DFT results

AgNb2Te4 (Pm) was studied in r2SCAN+rVV10, where its shear modulus equals 24 GPa and its Young's modulus equals 63 GPa.

Within r2SCAN, trigonal europium iridium phosphide (EuIr<sub>2</sub>P<sub>2</sub>) (P3<sub>2</sub>21, trigonal) is found to have a shear modulus of 55 GPa and a Young's modulus of 146 GPa.

Within r2SCAN, Sc4Zr3O12 (R3) is found to have a shear modulus of 82 GPa and a Young's modulus of 215 GPa.

tetragonal copper manganese selenide (Cu<sub>4</sub>MnSe<sub>4</sub>) (I-42m, tetragonal) was studied in r2SCAN, where its shear modulus equals 26 GPa and its Young's modulus equals 69 GPa.

Within r2SCAN, tellurantimony (Sb<sub>2</sub>Te<sub>3</sub>) is found to have a shear modulus of 15 GPa and a Young's modulus of 36 GPa. Experimentally, it has a shear modulus of 18 GPa (polycrystal, 300 K, resonant ultrasound) and a Young's modulus of 45 GPa (polycrystal, 300 K, resonant ultrasound).

La4Sb2I3 (P-3m1) was studied in r2SCAN+rVV10, where its shear modulus equals 13 GPa and its Young's modulus equals 35 GPa.

Within r2SCAN, tetragonal intermetallic TaAl<sub>2</sub> (I4<sub>1</sub>/amd, tetragonal) is found to have a shear modulus of 90 GPa and a Young's modulus of 225 GPa.

trigonal ordered HgSe<sub>0.5</sub>S<sub>0.5</sub> (P3m1, trigonal) was studied in r2SCAN+rVV10, where its shear modulus equals 12 GPa and its Young's modulus equals 34 GPa.

Nb4SiC3 (P63/mmc) was studied in r2SCAN, where its shear modulus equals 136 GPa and its Young's modulus equals 345 GPa.

orthorhombic InAsSe (Cmc2<sub>1</sub>, orthorhombic) was studied in r2SCAN+rVV10, where its shear modulus equals 7 GPa and its Young's modulus equals 19 GPa.

Within r2SCAN, wolframite-type MoMnO<sub>4</sub> (P2/c, monoclinic) is found to have a shear modulus of 49 GPa and a Young's modulus of 131 GPa.

Within r2SCAN+rVV10, Ba4SiAs4 (P-43n) is found to have a shear modulus of 22 GPa and a Young's modulus of 57 GPa.

Within r2SCAN, tetragonal intermetallic Fe<sub>3</sub>Ni<sub>12</sub>Zn (P4/mmm, tetragonal) is found to have a shear modulus of 102 GPa and a Young's modulus of 263 GPa.

rhombohedral strontium aluminum oxide (Sr<sub>3</sub>Al<sub>2</sub>O<sub>6</sub>) (R-3c, rhombohedral) was studied in r2SCAN, where its shear modulus equals 48 GPa and its Young's modulus equals 125 GPa.

Within r2SCAN, Zn2MnTa2O8 (C2/c) is found to have a shear modulus of 52 GPa and a Young's modulus of 140 GPa.

Within r2SCAN, tetragonal holmium manganese aluminum carbide (HoMn<sub>2</sub>Al<sub>2</sub>C) (P4/mmm, tetragonal) is found to have a shear modulus of 102 GPa and a Young's modulus of 246 GPa.

SrGaSn (P63/mmc) was studied in r2SCAN, where its shear modulus equals 30 GPa and its Young's modulus equals 73 GPa.

rhombohedral strontium nickel silicide (Sr<sub>2</sub>NiSi) (R3m, rhombohedral) was studied in r2SCAN, where its shear modulus equals 10 GPa and its Young's modulus equals 27 GPa.

Within r2SCAN, tetragonal ZnSr<sub>2</sub>Ge<sub>2</sub>O<sub>7</sub> (P-42<sub>1</sub>m, tetragonal) is found to have a shear modulus of 38 GPa and a Young's modulus of 100 GPa.

Within r2SCAN, hexagonal intermetallic PaNi<sub>3</sub> (P6<sub>3</sub>/mmc, hexagonal) is found to have a shear modulus of 52 GPa and a Young's modulus of 142 GPa.

Within r2SCAN, tetragonal intermetallic LaIr<sub>2</sub>Al<sub>2</sub> (P4/nmm, tetragonal) is found to have a shear modulus of 46 GPa and a Young's modulus of 124 GPa.

Within r2SCAN, tetragonal intermetallic MnPd<sub>4</sub>Au<sub>3</sub> (I4/mmm, tetragonal) is found to have a shear modulus of 42 GPa and a Young's modulus of 116 GPa.

Within r2SCAN, AgHgS (C2/m) is found to have a shear modulus of 6 GPa and a Young's modulus of 17 GPa.

tetragonal ordered Mg<sub>0.8</sub>Zn<sub>0.2</sub>Se (I-4, tetragonal) was studied in r2SCAN+rVV10, where its shear modulus equals 19 GPa and its Young's modulus equals 51 GPa.